First-principles data

Task: estimate the r²SCAN+U result for NiAlTeO6 (Pc).
Answer: bulk modulus B$_0$ 199 GPa

Task: estimate the r²SCANh result for CClLaN$_2$ (P2$_1$/m, no. 11).
Answer: magnetization M 0.00 μB/atom

Q: What does r²SCAN+U give for melilite-type Ba$_2$Ge$_2$MgO$_7$?
A: The bulk modulus B$_0$ is 81 GPa.

Task: estimate the r²SCAN+rVV10, with independent particles result for InSb$_4$Se$_7$ (P$\bar{3}$m1, no. 164).
Answer: k$_{film}$(248 nm) 2.44 and film refractive index at 248 nm 0.92

Task: estimate the r²SCAN with the coupling to phonons result for SbSc$_3$Se$_2$ (P$\bar{3}$m1, no. 164).
Answer: linear specific heat coefficient at the r2SCAN level 11.64 mJ/(mol K²)

Task: estimate the DFT-r2SCAN result for GaAlSb2 (R3m).
Answer: ρ 4.84 g/cm³, decomposition energy (negative if stable) 2 meV per atom and cohesive energy per atom 3.13 eV atom⁻¹

Task: estimate the Boltzmann equation in r²SCAN+rVV10 result for Cu2MgSiS4 (Pmn21).
Answer: wave-like tunneling fraction of the lattice thermal conductivity at 300 K from the Boltzmann transport equation with r2SCAN 3.47 %, anisotropy factor κ$_{lat}$(max)/κ$_{lat}$(min) at T = 300 K from the BTE with the r2SCAN meta-GGA 1.31, lattice thermal conductivity along the least conductive direction at 300 K (BTE, r2SCAN) 4.19 W m⁻¹ K⁻¹, average frequency-normalised phonon linewidth at 300 K (Boltzmann transport, r2SCAN) 2.52 % and directionally averaged lattice thermal conductivity κ$_L$ at 300 K from the r2SCAN phonon BTE 4.95 W m⁻¹ K⁻¹

Q: What does DFT-r2SCAN give for SnP (I4mm)?
A: The shear modulus is 43 GPa and the Young's modulus E is 105 GPa.

Task: estimate the DFT-r2SCAN result for MnSc$_4$Se$_7$ (Cm, no. 8).
Answer: maximum local magnetic moment 4.36 μB, saturation magnetisation μ_0M_s 0.00 T and min(E$_{non}$-FM) − E$_{FM}$ -7 meV per magnetic atom

Task: estimate the a fit to the RPA's screening (on r²SCAN's bands) result for rutile O$_2$Ti (P4$_2$/mnm, no. 136).
Answer: inverse screening radius 1.44 Å⁻¹

Task: estimate the linear response in r²SCAN result for Ti4AlC3 (P63/mmc).
Answer: electron-phonon coupling parameter λ$_{el}$-ph 0.15

Task: estimate the DFT-r2SCAN result for F$_5$HfRb (Cmce, no. 64).
Answer: volume per atom 14.9 Å³ per atom
Measurements on F5HfRb (P21/c) find a volume of 14.90 Å³/atom (diffraction).